Calculated properties

At the r2SCAN+rVV10 level, Cs3SbSe4 in Pnma, orthorhombic shows a volume of 39.4 Å^3/atom.

According to r²SCAN, Ti2NbAl3 in Cmmm, orthorhombic has a volume of 16.2 Å^3/atom.

According to r2SCAN+rVV10, CsTlAgI3 in P2_1/m, monoclinic has a volume of 42.7 Å^3/atom.

According to r²SCAN, HoScS3 in Pnma, orthorhombic has a volume of 21.1 Å^3/atom.

According to r2SCAN+rVV10, PaI3Cl in C2/m, monoclinic has a volume of 42.5 Å^3/atom.

According to r²SCAN, TiNb2Sn in Ama2, orthorhombic has a volume of 18.4 Å^3/atom.

According to r²SCAN, ScAsTe in Pnma, orthorhombic has a volume of 22.5 Å^3/atom.

At the r2SCAN+U level, K2SrPuBr6 in P2_1/c, monoclinic shows a volume of 36.7 Å^3/atom.

When AuSn (P63/mmc) is measured, the volume is 22.35 Å³/atom (diffraction). At the r²SCAN level, AuSn in I4/mmm, tetragonal shows a volume of 23.5 Å^3/atom.

According to r2SCAN+U+rVV10, KTlMn2Cl6 in C2/c, monoclinic has a volume of 29.1 Å^3/atom.

According to r2SCAN+rVV10, Ba4PNI2 in P2/m, monoclinic has a volume of 35.7 Å^3/atom.

According to r2SCAN+U, RbPuO3 in Pm-3m, cubic has a volume of 15.9 Å^3/atom.

According to r²SCAN, SrPt5Ga3 in Cmcm has a volume of 18.5 Å^3/atom.

At the r2SCAN+U+rVV10 level, Fe2ICl6 in C2/c shows a volume of 30.9 Å^3/atom.

According to r²SCAN, FePd5Cu6 in Immm, orthorhombic has a volume of 13.1 Å^3/atom.

According to r²SCAN, Li2InIO6 in R3, rhombohedral has a volume of 10.6 Å^3/atom.